PBEsol predicts that MgLu₂Al₇ [P4̄m2] has an enthalpy of formation of -0.14 eV/atom.

PBEsol gives LaPdSb [F4̄3m] (remark: without LO-TO splitting) a highest-frequency Γ mode without LO–TO splitting of 148 1/cm.

HSE12s gives YRu₂GeP [I4mm] a computed Eg of 0.00 eV.

r2SCAN gives 15R-SiC (-0.8% uniaxial strain along [11-20]) a computed minimum direct energy gap of 3.645 eV. In experiments on unstrained SiC (3C, F-43m), the smallest direct gap is 6.0 eV (298 K).

r²SCAN+rVV10 gives In₅GaP₄As₂ [P3m1] an electron band mass of 0.07 mₑ.

SCAN+rVV10 gives Ni₂AgSn₂ [P3m1] (remark: doubtful: it includes the strain energy of another functional's geometry) an enthalpy of formation of -0.13 eV/atom.

PBEsol+SOC gives CrFe₂Pd₂ [I4/mmm] (at 4.5 GPa) (remark: doubtful: the result may owe much to the strain of another method's geometry) a net spin moment of 0.67 Bohr magnetons per atom.

optPBE-vdW gives In3Ga2As4Sb [R3m] (at 3 GPa) (remark: without LO-TO splitting) a highest-frequency Γ mode without LO–TO splitting of 254 1/cm.

LDA+SOC gives HgCdSTe [R3m] a computed Eg of 0.00 eV.

PET-MAD-S 1.6 (machine-learned potential) predicts that ZnSiN2 [R3m] (remark: doubtful) has a Tr(κL)/3 at 300 K of 62.38 W m⁻¹ K⁻¹, a lattice thermal conductivity perpendicular to the c axis at 300 K of 67.94 W m⁻¹ K⁻¹, a κph ∥ c at 300 K of 51.27 W m⁻¹ K⁻¹ and a directionally averaged lattice thermal conductivity at 300 K without isotope scattering of 71.53 W m⁻¹ K⁻¹.

PBEsol gives SrRhSi₃ [I4mm] an electronic density of states near the Fermi level (within about 0.2 eV) of 0.361 states/eV per atom, a Hill-averaged shear modulus GH of 52.10 GPa, a Young's modulus (Voigt–Reuss–Hill average) of 134.5 GPa, an elastic stiffness c11 of 158.1 GPa, an elastic stiffness c12 of 72.56 GPa and an elastic stiffness c13 of 80.47 GPa.

SCAN gives CrHfAs₂ [P3̄m1] (+1% biaxial strain in the (0001) plane) an electronic density of states near the Fermi level (within about 0.4 eV) of 0.427 states/eV per atom and a largest atomic spin magnetic moment of 3.254 μ_B.

HSE06+D3(BJ) predicts that Tl₂Ga₂Se₃Te [R3m] (+2.4% biaxial strain in the (0001) plane) has an atomic volume of 28.4 Å³ per atom.

PBEsol gives Mg7S2Se2Te3 [C2/m] an enthalpy of formation of -1.10 eV/atom.

r2SCAN predicts that InSe [Pnnm] has a unit-cell parameter a of 4.867 Å, a unit cell dimension b of 11.02 Å, a cell length c of 4.137 Å, a density of 5.803 g/cm³ and an average nearest-neighbor distance of 2.647 Å. In experiments on InSe (phase not stated), the density is 5560 kg/m³.

rVV10 predicts that Sn3S2Se4 [P-3m1] (+1.5% biaxial strain in the (0001) plane) (remark: doubtful: it relaxed to a cell whose proportions differ from the given one's by over 8%) has an atomic volume of 26.1 Å³ per atom.

HSE06 predicts that CsRbHfBr₆ [I4̄] has a computed Eg of 4.37 eV.

PBEsol gives YInO3 [Pnma] (+1.5% shear strain between [001] and [010]) (remark: without LO-TO splitting) a highest-frequency Γ mode without LO–TO splitting of 613 1/cm. Experimentally, unstrained YInO3 (P63cm) has a highest zone-centre phonon of 611 cm⁻¹ (powder, 295 K, Raman).

PBEsol predicts that Sc₄SbTe₄ [C2/m] has an electronic density of states near the Fermi level (within about 0.2 eV) of 0.325 states/eV per atom.

HSE06 gives KHI2 [I4/mcm] (+3% biaxial strain in the (001) plane, other dimensions held) a computed minimum direct energy gap of 4.579 eV, a strain energy of 4.965 meV per atom and a mean biaxial stress (tension positive) of 0.730 GPa.

LDA predicts that Zr6Zn2AlIn3 [I4mm] has an electronic density of states near the Fermi level (within about 0.4 eV) of 0.729 states/eV per atom.

HSE12s predicts that InGa₃Sb₄ [P4̄m2] has a computed minimum direct energy gap of 0.617 eV. As measured, Ga0.75In0.25Sb (alloy, F-43m) has a band gap of 0.5 eV (polycrystal, 300 K, electrical and optical).

HSE06 predicts that CdAs₂ [I4₁22] (-0.8% uniaxial strain along [001]) has a mean ε_trans of 0.290 %.

rVV10 gives Pb₄S₃Se₃Te₂ [P3m1] an electronic density of states near the Fermi level (within about 0.4 eV) of 0.773 states/eV per atom.

PBEsol predicts that Al₂S₃ [I4₁md] (remark: doubtful: two programs disagree under PBEsol) has an atomic volume of 23.6 Å³ per atom.

r²SCAN+D3(BJ) predicts that HfZr₂S₂Se₂Te₂ [Cm] has an enthalpy of formation of -1.48 eV/atom.

PBEsol gives AgGeP [R3m] an electron band mass of 0.16 mₑ.

PBEsol predicts that NiCo₂Cd₃ [P4/mmm] has an atomic volume of 14.4 Å³ per atom.

PBEsol predicts that NiCuIn₄ [P4/mmm] (at 3 GPa) has an electronic density of states near the Fermi level (within about 0.2 eV) of 0.338 states/eV per atom.

HSE06 predicts that InGa₅P₃Sb₃ [P3m1] (-1% biaxial strain in the (11-20) plane) has a computed Eg of 0.00 eV.

r²SCANh gives BeHg₄Te₅ [I4̄] a computed minimum direct energy gap of 0.719 eV.

DD-r²SCANH predicts that HgSnF₆ [R3̄] has a computed Eg of 7.36 eV.